Computed values

compound	space group	case	method	remark	result	experiment
TaWC	P3m1	-	vdW-DF-cx	-	average DOS within approximately ±0.2 eV of the Fermi level 0.332 states/eV per atom; Fermi-surface average of vF 6.712 10⁵ m/s	-
ZrV2B6	R-3m	-	PET-OMAD-S (machine-learned potential)	-	shear modulus (VRH average) 213.1 GPa; Young's modulus E in the Hill approximation 491.6 GPa; maximum zone-centre phonon frequency ω_max of the modelled cell 945.6 cm^-1; mixing energy relative to ZrB2 and VB2 in the P6/mmm structure 76.58 meV/atom; Hill-averaged Poisson ratio 0.153; aggregate compressional wave velocity VP 9.667 km/s	-
CsCl-type ruthenium monosilicide	Pm-3m	-	DFT (PBEsol)	-	unit-cell edge length a 2.910 Å; crystallographic density Dx 8.702 g/cm³; average nearest-neighbour interatomic distance 2.520 Å	a = 2.9 Å (α, CsCl type), density = 8.5 g/cm³ (β, B2)
antifluorite sodium selenide	Fm-3m	-	PET-OMat-S (machine-learned potential)	-	direction-averaged lattice contribution to the thermal conductivity at 300 K 3.431 W/mK; Tr(κL)/3 at 300 K with zero isotopic mass variance 3.464 W/mK	-
Ti4CN3	P4/mmm	-	DFT (PBEsol)	-	atomic volume 9 Å³/atom	-
GeC	R-3m	-	DFT (PBEsol)	-	electron band mass 0.30 mₑ	-
CaCu2Si2	I4/mmm	-	PET-OMAD-S (machine-learned potential)	without LO-TO splitting	ω_max(Γ) 433 cm^-1	-
MoWC	Pmn21	-	PET-OMAD-S (machine-learned potential)	-	lowest optical phonon frequency at Γ (imaginary shown as negative) 121.8 cm^-1	-
2H-SiC	P63mc	at 10 GPa	optB88-vdW	-	atomic volume 10 Å³/atom	SiC (P63mc) at ambient pressure: volume = 10.34 Å³/atom (diffraction)
CoPtAgAl3	P4mm	-	PET-OMat-S (machine-learned potential)	without LO-TO splitting	ω_max(Γ) 350 cm^-1	-
TiCu2Ga	Fm-3m	-	DFT (PBEsol)	without LO-TO splitting	ω_max(Γ) 249 cm^-1	-
brucite-type ZnH2O2	-	-	PBE+D3(BJ)	-	K0 60 GPa	-
Li2PdGa	F-43m	-	DFT (PBEsol)	-	atomic volume 14 Å³/atom	-
wurtzite cadmium sulphide	-	ε_biax = +1.5% in the (0001) plane	DFT (PBE)	-	strain energy 2.289 meV/atom; average in-plane normal stress (+ tensile, − compressive) 1.290 GPa	-
AlN	F-43m	-	HSE06@PBE	-	calculated band gap 4.6 eV	band gap = 5.34 eV (zincblende)
Sn2GeSi	P-4m2	-	RPBE	without LO-TO splitting	ω_max(Γ) 312 cm^-1	-